zinc blende MgS, under uniaxial strain of +1.5% in the [111] direction, other dimensions fixed
functional: PBE+D3(BJ)
remark: without LO-TO splitting
highest phonon wavenumber at q = 0 (without LO–TO splitting): 336 cm^-1
measured: unstrained MgS (Fm-3m): highest zone-centre phonon = 240 cm⁻¹ (infrared spectroscopy)

GeC, 2D form, +0.8% uniaxial strain along the shortest lattice vector
functional: PBE+D3
remark: without LO-TO splitting
highest phonon wavenumber at q = 0 (without LO–TO splitting): 817 cm^-1

CdCoO₂ [R-3m], (11-20)-plane biaxial strain: -1.2%
functional: PBEsol
magnetic moment: 0.76 μB/atom

ordered Mg₀.₅Zn₀.₅O [P3m1], (10-10)-plane biaxial strain: -2%
functional: PBEsol
total (electronic + ionic) dielectric constant: 15.8

LiC [Immm], (001)-plane biaxial strain: +4.5%
functional: PBEsol
remark: without LO-TO splitting
highest phonon wavenumber at q = 0 (without LO–TO splitting): 1858 cm^-1
measured: unstrained LiC (Immm): highest zone-centre phonon = 1872 cm⁻¹ (powder, Raman at room temperature)

Y₂TaNbO₈ [C2], +2% equibiaxial strain in (001), other strain components zero
functional: PBEsol
mean nearest-neighbour distance: 1.966 Å
d_min(Y–first shell): 2.317 Å
d_max from Y to its first coordination shell: 2.473 Å

Ag2GaSn [P-6m2]
functional: PET-MAD-S 1.6 (machine-learned potential)
remark: without LO-TO splitting
highest phonon wavenumber at q = 0 (without LO–TO splitting): 167 cm^-1

MgCdZnO3 [Cm]
functional: PBEsol
remark: doubtful
total (electronic + ionic) dielectric constant: 9.3

Mn [Im-3m]
functional: PET-OMat-S (machine-learned potential)
remark: not the ground state
atomic volume: 11.3 Å³/atom
measured: Mn (I-43m): volume = 12.20 Å³/atom (diffraction)

Zr₃VS₈, 2D form
functional: PBE
remark: doubtful: it includes the strain energy of another functional's geometry
heat of formation: -1.34 eV/atom

ZrSnTe [P4/nmm]
functional: r²SCAN
remark: doubtful
electronic density of states near the Fermi level (within about 0.2 eV): 0.205 states/eV per atom

Hf₄C₃N [R-3m]
functional: PBE
ρ_calc: 12.83 g/cm3
mean nearest-neighbour distance: 2.286 Å
unit-cell parameter a: 3.272 Å
lattice parameter c: 31.99 Å
average Hf-site bond length (6 nearest neighbors): 2.312 Å